We ran B3PW91 on wurtzite lithium bromide (ε = -4.5% along [1-100], all other strain components zero) and found that its theoretical energy band gap is 6.71 eV. Measurements on unstrained LiBr (Fm-3m) find a band gap of 7.9 eV.
When Zr2CuSe4 (Fd-3m, No. 227) (+0.5% isotropic strain within the (110) plane) is calculated with PET-OMAD-S (machine-learned potential), the ΔE vs. the undeformed cell is 0.290 meV atom⁻¹ and the average in-plane stress (σ_xx + σ_yy)/2 (tensile > 0) is 0.459 GPa.
We ran PBE+D3(BJ) on ZrSnP2I2 (Pm) and found that its ⟨d⟩ from the Zr site to its 8 NNs is 2.904 Å.
We ran r2SCAN+SOC on Pb2HgSeTe2 (P-3m1, No. 164) (remark: doubtful) and found that its density of states N(E) averaged over approximately E_F ± 0.2 eV is 0.084 states/eV per atom.
We ran GGA-PBE on PbZnSSe (Pmm2, No. 25) and found that its a-axis length is 4.140 Å, its lattice constant b is 5.560 Å, its unit-cell parameter c is 4.624 Å, its density is 5.985 g/cm^3 and its average nearest-neighbor distance is 2.595 Å.
When Zn2Sn2GeO8 (C2/m, No. 12) is calculated with MACE-MPA-0 (machine-learned potential), the Voigt–Reuss–Hill shear modulus is 49.76 GPa, the E_VRH is 131.7 GPa, the ν_VRH is 0.323, the polycrystalline longitudinal sound velocity is 5.825 km/s, the isotropic aggregate V_S is 2.976 km/s and the Θ_D (elastic) is 422.9 K.
We ran PET-OMat-S (machine-learned potential) on PdAgAl4 (P4/mmm, No. 123) and found that its average volume per atom is 18.5 A^3/atom.
We ran HSE06@PBE on KGaSe2 (I-42d) (+0.8% biaxial strain in the (001) plane) and found that its theoretical energy band gap is 2.54 eV.
We ran GGA-PBE on NdNiAuSi3 (P-6m2, No. 187) and found that its density is 7.907 g/cm^3, its average nearest-neighbor distance is 2.600 Å, its a-axis length is 5.420 Å, its unit-cell parameter c is 3.997 Å and its ⟨d⟩ from the Ni site to its 6 NNs is 2.464 Å.
We ran LDA on MgHf2O5 (Cmcm, No. 63) (under an applied pressure of 5 GPa) and found that its m_e* is 1.49 m₀.
We ran GGA-PBE on Al6ScInN8 (R-3m) (+2% biaxial strain in the (0001) plane) and found that its theoretical energy band gap is 1.40 eV.
When Al (Fm-3m) (started as I4/mmm) is calculated with PW91, the density of states N(E) averaged over approximately E_F ± 0.2 eV is 0.386 states/eV per atom and the Fermi-surface average of v_F is 14.86 10⁵ m/s.
We ran PET-MAD-S 1.6 (machine-learned potential) on Ti4CN3 (Pm-3m, No. 221) (under an applied pressure of 2.5 GPa) (remark: without LO-TO splitting) and found that its top zone-centre optical mode is 578 cm-1.
We ran GGA-PBEsol on wurtzite indium nitride (P63mc, No. 186) and found that its elastic stiffness constant C44 is 47.57 GPa, its ν_VRH is 0.326, its hardness (Vickers, empirical estimate) is 8.072 GPa, its polycrystalline longitudinal sound velocity is 5.464 km/s, its isotropic aggregate V_S is 2.774 km/s and its Θ_D (elastic) is 372.1 K. In experiments on it, the Vickers hardness is 11.2 GPa and the Debye temperature is 660 K (calorimetric, fit over narrow temperature range, heat capacity Debye fit). In experiments on InN (P63mc), the C44 is 55 GPa (film, grazing-incidence inelastic x-ray scattering).
We ran PBE+D3(BJ) on platinum ditelluride (P-3m1, No. 164) and found that its density of states N(E) averaged over approximately E_F ± 0.2 eV is 0.422 states/eV per atom, its Fermi-surface average of v_F is 5.999 10⁵ m/s, its Voigt–Reuss–Hill shear modulus is 41.57 GPa, its E_VRH is 105.0 GPa, its elastic stiffness constant C11 is 164.7 GPa and its elastic stiffness constant C12 is 55.56 GPa.
When Y2Mn2O7 (Fd-3m) (+1.5% biaxial strain in the (001) plane) is calculated with SevenNet-l3i5 (machine-learned potential), the ΔE vs. the undeformed cell is 5.184 meV atom⁻¹ and the average in-plane stress (σ_xx + σ_yy)/2 (tensile > 0) is 4.738 GPa.
We ran MACE-MPA-0 (machine-learned potential) on Ti3MoAl8 (Imm2, No. 44) (-3% isotropic strain within the (001) plane) and found that its average volume per atom is 15.1 A^3/atom.
When β-cesium chloride (+0.5% [111] uniaxial strain) is calculated with GGA-PBE, the ΔE vs. the undeformed cell is 0.045 meV atom⁻¹ and the stress along the uniaxial loading direction (positive for tension) is 0.067 GPa.
When CdZn4S4Te (R3m, No. 160) (+2% isotropic strain within the (0001) plane) is calculated with GGA-PBE, the a-axis length is 4.099 Å, the unit-cell parameter c is 48.96 Å, the density is 4.402 g/cm^3, the average nearest-neighbor distance is 2.419 Å, the minimum first-shell coordination distance d_min of Zn is 2.349 Å and the d_max from Zn to its first coordination shell is 2.662 Å.
When a free-standing 2D crystal of titanium ditelluride is calculated with PET-OMat-S (machine-learned potential), the frequency of the lowest Γ-point optical mode (negative values denote imaginary frequencies) is 93.69 cm-1.
When 3R-tungsten disulfide (R3m, No. 160) (ε = +2% along [0001], all other strain components zero) is calculated with PBE+D3(BJ), the orientationally averaged effective hole mass (harmonic average) is 0.680 m₀, the ΔE vs. the undeformed cell is 0.979 meV atom⁻¹ and the stress along the uniaxial loading direction (positive for tension) is 1.014 GPa. Experimentally, WS2 (single layer, P63/mmc) has a hole mass of 0.4 m_e (monolayer, film, 110 K, ARPES).
We ran revTPSS on Pd3P (Pnma, No. 62) (-0.8% [010] uniaxial strain) and found that its theoretical energy band gap is 0.00 eV. Experimentally, unstrained Pd3P (Fe3C type, oP16, Pnma) has a band gap of 0 eV (a metal, no gap).
When zirconia (P42/nmc, No. 137) (-3% isotropic strain within the (110) plane) is calculated with GGA-PBE, the a-axis length is 3.591 Å, the unit-cell parameter c is 5.122 Å, the density is 6.200 g/cm^3, the average nearest-neighbor distance is 2.080 Å, the minimum first-shell coordination distance d_min of Zr is 2.080 Å and the d_max from Zr to its first coordination shell is 2.080 Å. In the lab, unstrained ZrO2 (tetragonal, P42/nmc) shows a = 5.11 Å (face-centred fluorite-type cell) and a density of 5.86 g/cm³.
When RuFe (Pm-3m, No. 221) is calculated with HSE06, the largest local spin magnetic moment μ_spin is 3.513 μB.